First-principles data

Calculations on Ca4Pd4LiZn in C2/m with PET-OMat-S (machine-learned potential) yield a cell volume per atom of 22.0 A^3/atom.
Calculations on CuAuMg2 in P4/mmm, no. 123 with mBEEF yield a cell volume per atom of 16.1 A^3/atom.
With HSE06, we obtain for Zn3MgTe4 in P-43m, no. 215 a cell volume per atom of 30.2 A^3/atom.
Calculations on TiS2Br2 in C2/m, no. 12 with PET-OMat-S+D3(BJ) (machine-learned potential) yield a cell volume per atom of 23.1 A^3/atom.
Calculations on LaRa2SbO6 in R-3, no. 148 (+1.5% uniaxial strain along [11-20]) with PET-MAD-S 1.6 (machine-learned potential) yield a cell volume per atom of 16.9 A^3/atom.
Calculations on HgPdTl2Cl6 in C2/m, no. 12 with r2SCAN yield a cell volume per atom of 29.0 A^3/atom.
With PBEsol, we obtain for Ga3Zn3Mo in R-3m, no. 166 a cell volume per atom of 15.7 A^3/atom.
Calculations on VNa2I3F in Immm, no. 71 with r2SCAN yield a cell volume per atom of 28.7 A^3/atom.
With PET-OMat-S (machine-learned potential), we obtain for Zn2CuAs in Fm-3m a cell volume per atom of 15.8 A^3/atom.
Calculations on Nb2Co3Ni3 in C222 with r²SCAN+rVV10 yield a cell volume per atom of 12.1 A^3/atom.
With r2SCAN, we obtain for KTO (KTaO3) in R-3, no. 148 a cell volume per atom of 15.3 A^3/atom. Measurements on KTaO3 (Pm-3m) find a volume of 12.69 Å³/atom (298 K, diffraction).
With PBEsol, we obtain for Sc3CdN in Pm-3m, no. 221 a cell volume per atom of 17.2 A^3/atom.
Calculations on Al3Cu2Ca in P6/mmm, no. 191 with PBEsol yield a cell volume per atom of 16.7 A^3/atom.
Calculations on In2AgNaSe3Te in P1, no. 1 with SevenNet-l3i5 (machine-learned potential) yield a cell volume per atom of 31.8 A^3/atom.
With PBEsol, we obtain for Ag5Pd in Cmmm, no. 65 (+0.8% biaxial strain in the (100) plane) a cell volume per atom of 16.3 A^3/atom.
Calculations on NaRbS in P4/nmm, no. 129 (-1% uniaxial strain along [001]) with PBEsol yield a cell volume per atom of 27.1 A^3/atom. When unstrained NaRbS (P4/nmm) is measured, the volume is 27.78 Å³/atom (diffraction).